DFT results

compound	space group	system	measured	method	remark	result
orthorhombic nickel germanide	Pnma	-	volume 13.40 Å³/atom (diffraction)	PET-OMAD-S (machine-learned potential)	-	volume 13.1 Å³ per atom
CrSe$_{2}$ (chromium diselenide)	-	two-dimensional crystal	-	HSE06	doubtful: this k-mesh is coarse for a metal	work function 6.68 eV
Mo$_{4}$S$_{3}$Se$_{4}$Te	Pm	-1% uniaxial strain along [010]	-	PBE+D3(BJ)	-	volume 19.1 Å³ per atom
Mg$_{6}$SSe$_{5}$	P3m1	-	-	PET-OMat-S (machine-learned potential)	-	formation energy -1.28 eV per atom
B3 titanium carbide	-	-	-	LDA	-	theoretical smallest direct gap 0.336 eV
GaAlN$_{2}$	P3m1	-1% biaxial strain in the (11-20) plane	-	PBEsol	-	theoretical smallest direct gap 2.908 eV
NiB	Cmcm	-1.5% uniaxial strain along [001]	-	PBEsol	-	density of states within about 0.2 eV of the Fermi level 0.280 states/eV per atom; mean Fermi velocity 4.739 10⁵ m/s; energy relative to the unstrained cell 1.559 meV/atom; uniaxial stress, positive in tension -4.233 GPa
beta-tellurium trioxide	-	at 10 GPa	-	HSE06@PBE	-	theoretical smallest direct gap 2.929 eV
Ag$_{4}$PdNiSn$_{2}$	Pm	+3% biaxial strain in the (001) plane	-	PBEsol	-	lattice constant a 5.003 Å; lattice constant b 4.752 Å; lattice constant c 5.733 Å; density 10.16 g/cm³; mean distance to the nearest neighbour 2.810 Å; shortest distance from Sn to its first shell of neighbours 2.780 Å
TiPtS$_{2}$Se$_{2}$	P3m1	on the lattice of SnPtS2Se2	-	rev-vdW-DF2	-	mean distance to the nearest neighbour 2.503 Å; mean distance from the Ti site to its 6 nearest neighbours 2.557 Å
Mn2CuAuIn8	P422	-2% uniaxial strain along [110]	-	PET-OMat-S (machine-learned potential)	-	volume 20.6 Å³ per atom
HfSnO4	Cmmm	+3% shear strain between [010] and [001]	-	HSE06@PBE	-	theoretical band gap 4.17 eV